First-principles data

DFT-PBE gives AuCu3-type MgPd3 a N(E) within ~0.2 eV of EF of 1.002 states/eV per atom, a Hill shear modulus of 39.50 GPa, a polycrystalline Young's modulus (Hill) of 107.6 GPa, an elastic tensor component C11 of 156.7 GPa, an elastic tensor component C12 of 117.2 GPa and an elastic tensor component C44 of 62.61 GPa.
DFT-PBE predicts that lonsdaleite silicon (+1.2% axial strain in the [1-100] direction) has an E_strained − E_unstrained of 1.487 meV atom⁻¹ and a uniaxial tensile stress (negative in compression) of 1.948 GPa.
DFT-PBEsol gives hexagonal Al2AuCuO4 [No. 187] (under 9 GPa) a V/N of 10 A^3/atom.
rVV10 predicts that trigonal ordered InSe0.75S0.25 [No. 156] (remark: doubtful: it includes the strain energy of another functional's geometry) has a formation energy from the elements of -0.5 eV/atom.
SCAN predicts that rhombohedral Hf3N5Nb2 [No. 166] has a theoretical bandgap energy of 0.0 eV.
PBE+D3(BJ) gives monoclinic PtTe4V [No. 10] ((100) plane strained biaxially by +1.5%) a V/N of 25 A^3/atom.
DFT-PBEsol gives monoclinic Cu4In3O8Sc [No. 12] a me* of 0.53 mₑ.
PET-MAD-S 1.6 (machine-learned potential) gives AgBiS2 [R-3m] a V/N of 22 A^3/atom. When AgBiS2 (P-3m1) is measured, the volume is 22.79 Å³/atom (diffraction).
DFT-r2SCAN gives orthorhombic Cu6TiW [No. 25] a formation energy from the elements of 0.2 eV/atom.
PET-OMat-S (machine-learned potential) predicts that tetragonal Co7Mn [No. 123] (+1.5% axial strain in the [100] direction) has an E_strained − E_unstrained of 0.987 meV atom⁻¹ and a uniaxial tensile stress (negative in compression) of 1.870 GPa.
DFT-PBEsol gives orthorhombic Ni5Pt [No. 47] (-1% axial strain in the [001] direction) a N(E) within ~0.2 eV of EF of 1.672 states/eV per atom, a near-EF spin polarization of -75.85 % and a largest local magnetic moment (spin contribution) of 0.685 Bohr magnetons.
DFT-PBE gives monoclinic Ni5Pd3Si8 [No. 8] (+1.5% axial strain in the [001] direction) a longest Si–neighbour distance in the first coordination sphere of 2.777 Å and an average lateral strain of -0.538 %.